compound; symmetry; case; expt.; method; remark; top zone-centre optical mode [cm⁻¹]
CaRhO6I; P312; -; -; MACE-MPA-0+D3(BJ) (machine-learned potential); without LO-TO splitting; 604
B2 Cu1 Ti2; #127; -; -; SevenNet-0 (machine-learned potential); without LO-TO splitting; 957
Al4 Mo1 Pt2 Ti1; #47; -; -; PET-OMAD-S (machine-learned potential); without LO-TO splitting; 397
In2 S1 Sn1; #122; +2.25% uniaxial strain along [110]; -; PET-OMat-S (machine-learned potential); without LO-TO splitting; 206
Al2 Br1 Cl1 Se2; #8; on the lattice of Al2Te2ClBr; -; rVV10; without LO-TO splitting; 512
Ag2 Cu1 F6 Ga1; #12; -; -; r²SCAN; without LO-TO splitting; 577
Ag1 Al2 Co4 Cu1; #65; +1.5% biaxial strain in the (001) plane; -; r²SCAN; without LO-TO splitting; 325
1T-NbTe₂; -; -; NbTe2 (monoclinic distorted 1T, C2/m): highest zone-centre phonon = 254.1 cm⁻¹ (Raman spectroscopy); rVV10; without LO-TO splitting; 244
RbLi2YCl6; R-3; at 4 GPa; -; r2SCAN+D3(BJ)-ATM; without LO-TO splitting; 363
Al1 As5 Ga4; #160; -; -; GGA-PBEsol; without LO-TO splitting; 368
Cu4 Ga1 Y1; #65; -; -; PET-OMAD-S (machine-learned potential); without LO-TO splitting; 273
Ba4 Bi4 In1 Tl3; #8; on the lattice of Ba4Tl3InSb4; -; r²SCAN; without LO-TO splitting; 119
Br1 Cl3 Zr1; #31; on the lattice of SnCl3Br; -; rVV10; without LO-TO splitting; 401
PbAt2; P63mc; -1.2% uniaxial strain along [11-20]; -; rVV10; "doubtful: the cell may not be fully relaxed; without LO-TO splitting"; 107
Mo1 N3 Ta1 W1; #146; -; -; HSE06; without LO-TO splitting; 571
Al3 Cu1 Ni1 Ru1; #99; -; -; GGA-PBEsol; without LO-TO splitting; 365